Relaxed structures from a DFT study of interstitial Co in InAs (F-43m)

They can include metastable forms and reference structures, such as a clean host or a free molecule. Learned potentials proposed many of the starting structures, and made any amorphous part.

A periodic cell (As27CoIn27, charge +1, atomic moments summing to 1.9 μB), relaxed in r2SCAN+rVV10 with forces of up to 0.13 eV/Å left:
55
Lattice="9.1235 0 -9.1235 0 9.1235 -9.1235 9.1235 9.1235 0" pbc="T T T"
As 10.678 10.667 -16.704
As 13.699 13.688 -16.735
As 16.733 16.733 -16.728
In 9.124 6.096 -15.191
In 12.169 9.128 -15.175
In 15.199 12.168 -15.206
As 10.646 7.6 -13.678
As 13.694 10.646 -13.68
As 7.627 10.665 -13.66
As 10.653 13.71 -13.677
As 16.742 13.661 -13.694
As 13.694 16.701 -13.726
In 6.192 6.108 -12.174
In 12.168 6.087 -12.158
In 9.149 9.132 -12.156
In 15.203 9.124 -12.156
In 12.151 12.141 -12.177
Co 12.56 15.597 -11.746
As 13.67 13.684 -10.655
As 10.648 4.564 -10.644
As 7.627 7.631 -10.624
As 13.685 7.602 -10.648
As 10.65 10.648 -10.633
As 16.725 10.649 -10.649
As 4.587 10.664 -10.623
As 7.599 13.685 -10.628
As 10.614 16.706 -10.64
In 9.129 0.067 -9.075
In 6.122 3.047 -9.08
In 12.175 3.064 -9.123
In 9.142 6.091 -9.124
In 15.209 6.1 -9.123
In 6.086 9.131 -9.111
In 12.177 9.125 -9.128
In 9.121 12.163 -9.124
In 3.02 6.097 -8.997
As 7.616 4.59 -7.593
As 4.579 7.625 -7.574
As 10.641 7.62 -7.614
As 7.603 10.65 -7.595
As 13.677 10.653 -7.603
As 10.623 13.656 -7.573
In 6.13 0.065 -6.087
In 3.051 3.043 -6.057
In 9.13 3.058 -6.079
In 6.082 6.086 -6.06
In 12.158 6.08 -6.13
In 9.123 9.126 -6.083
As 4.563 4.563 -4.553
As 7.595 7.617 -4.567
As 10.641 10.635 -4.562
In 3.067 0.076 -3.025
In 0.017 3.044 -3.028
In 6.089 3.062 -3.031
In 9.076 6.081 -3.045
